Task: estimate the LDA result for monoclinic In₃GaP₃As (Cm) (biaxially strained by +2.4% in the (001) plane).
Answer: volume 25 Å³ per atom

Q: What does HSE06 give for tetragonal Ba₂IrO₄ (I4/mmm) (uniaxial [110] strain of -0.5%)?
A: The volume is 15 Å³ per atom.

Task: estimate the B3PW91 result for tetragonal Zr₂Ir₂BiSb (P4̄m2).
Answer: volume 22 Å³ per atom

Task: estimate the PBEsol result for In2Si2O7 (C2/m) (+1% uniaxial strain along [001]).
Answer: volume 12 Å³ per atom
In the lab, unstrained In2Si2O7 (C2/m) shows a volume of 11.89 Å³/atom (300 K, diffraction).

Q: What does HSE06 give for rhombohedral YNiMnZn (R3m)?
A: The volume is 19 Å³ per atom.

Q: What does PBEsol give for monoclinic ordered Na₀.₇₅Li₁.₂₅S (Pm)?
A: The volume is 18 Å³ per atom.

Task: estimate the PBEsol result for MgZn2S3 (P3m1) (+0.5% biaxial strain in the (0001) plane).
Answer: volume 20 Å³ per atom

Task: estimate the EAM (force field) result for cubic MoPdNi₄ (F4̄3m).
Answer: volume 13 Å³ per atom

Task: estimate the r2SCAN result for orthorhombic Cd₅Hg₂S₆Se (Imm2) (uniaxial [100] strain of -1%).
Answer: volume 26 Å³ per atom

Task: estimate the PET-OMAD-S (machine-learned potential) result for RbLiHgTe2 (I-4m2).
Answer: volume 31 Å³ per atom

Task: estimate the rVV10 result for tetragonal Hf₄Si₃GeS₄ (I4̄2m).
Answer: volume 17 Å³ per atom

Task: estimate the r2SCAN result for monoclinic In₂ZnHfN₄ (Pm).
Answer: volume 15 Å³ per atom